DFT results

EuIrAl4Si2 in P4/mmm, tetragonal was studied in r2SCAN, where its density equals 5.84 g/cm3, its formation energy with respect to competing phases equals -56 meV atom⁻¹, its E_coh equals 4.79 eV atom⁻¹ and its total density of states (TDOS) at EF equals 0.28 per eV per atom.
Within PBE0, Ba2HfSiO6 in Fm-3m, cubic is found to have a computed energy gap of 6.51 eV.
Within r2SCAN+D4, SiH2Se in P2_1/c, monoclinic is found to have a lattice energy UL of 79.5 kJ mol⁻¹.
Tl3SbS3 in R3m, rhombohedral was studied in PBE, where its computed energy gap equals 1.59 eV. As measured, Tl3SbS3 (R3m) has a band gap of 1.48 eV (direct).
Within HSEsol, Ba3GeTeS4 in Pnma, orthorhombic is found to have a computed energy gap of 3.16 eV. Measurements on Ba3GeTeS4 (Pnma) find a band gap of 2.5 eV (orthorhombic).
Within PBEsol, Li4YbAs2 in R-3m, rhombohedral (remark: metallic, and in good metals electrons carry most of the heat) is found to have an average sound velocity vm of 3.03 km/s, a maximum sound velocity over all directions of 4.71 km/s, a min. single-crystal sound speed (all directions) of 2.41 km/s, a polycrystalline acoustic impedance of 21.3 MRayl and a κ_min (Cahill, 300 K) of 0.77 W/m-K.
Within PBE, Sr2CuWO6 in I4/m is found to have a magnetic moment of 0.00 Bohr magnetons per atom.
Within r2SCAN+U+rVV10, FeBrCl2 in C2/c, monoclinic is found to have a magnetic moment of 0.00 Bohr magnetons per atom.
Rh2Ir2Be3B in Cmmm, orthorhombic was studied in PBE, where its volume per atom equals 10.6 Å³ per atom.
MgTiB2H2 in R3m, rhombohedral was studied in PBE, where its magnetic moment equals 0.00 Bohr magnetons per atom.
Co3Ge in Fm-3m, cubic was studied in r2SCAN, where its largest atom-resolved magnetic moment equals 1.85 μB, its magnetisation μ0M equals 1.15 T, its magnitude of the spin polarization at the Fermi level equals 54 % and its energy by which FM order is favored over the best competing order equals 116 meV per magnetic atom.
Within PBE, ScCrB4 in Cmmm, orthorhombic is found to have an elastic shear modulus of 205 GPa and a Young modulus of 470 GPa.
MnCl2·2H2O in C2/m was studied in r2SCAN+U+rVV10, where its largest atom-resolved magnetic moment equals 4.21 μB, its magnetisation μ0M equals 0.00 T and its energy by which FM order is favored over the best competing order equals -3 meV per magnetic atom.
K3Fe2Cl9 in C2, monoclinic (transition: Néel) was studied in r2SCAN linear response, Monte Carlo, where its Néel temperature from linear-response theory equals 138 K.
Within r2SCAN, Li4GeO3(O2) in C2/m is found to have a magnetic moment of 0.00 Bohr magnetons per atom.
BaLaCu4O8 in Immm was studied in r2SCAN (remark: the magnetic order is undecided), where its magnetic moment equals 0.07 Bohr magnetons per atom.
Within HSE06, Sc4C3 in I-43d, cubic is found to have a computed energy gap of 1.01 eV.
Ta3BN in Pnma, orthorhombic was studied in PBEsol, at 300 K with vibrations, where its vibrationally corrected PBEsol equilibrium volume at 300 K equals 12.43 Å³ per atom.
YPO4 in F-43m, cubic was studied in DD-r2SCANH with spin-orbit coupling, where its computed energy gap equals 9.35 eV. In the lab, YPO4 (I41/amd) shows an optical gap of 8.55 eV (powder, 7 K, exciton peak in VUV luminescence excitation spectrum).
LaZn2Ga2 in I4/mmm was studied in r2SCAN, where its formation energy per atom equals -0.59 eV atom⁻¹.
BaIr2B2 in I4/mmm, tetragonal was studied in r2SCAN, where its density equals 10.15 g/cm3, its formation energy with respect to competing phases equals -46 meV atom⁻¹, its E_coh equals 6.34 eV atom⁻¹ and its total density of states (TDOS) at EF equals 0.23 per eV per atom.
La9Rh2Te8 in R-3m was studied in r2SCAN, where its formation energy per atom equals -1.66 eV atom⁻¹.
CsMo2I2Br5 in I-42d was studied in r2SCAN+U+rVV10, where its largest atom-resolved magnetic moment equals 2.25 μB, its magnetisation μ0M equals 0.00 T and its energy by which FM order is favored over the best competing order equals -22 meV per magnetic atom.
Within r2SCAN, MnAu4 in I4/m, tetragonal is found to have a largest atom-resolved magnetic moment of 4.29 μB, a magnetisation μ0M of 0.60 T, a magnitude of the spin polarization at the Fermi level of 5 % and an energy by which FM order is favored over the best competing order of 21 meV per magnetic atom. Measurements on it find an ordered moment of 4.15 μB (for Mn, ordered alloy) and a saturation moment per atom of 0.82 μB (tetragonal Ni4Mo-type, 4 K, SQUID magnetometry).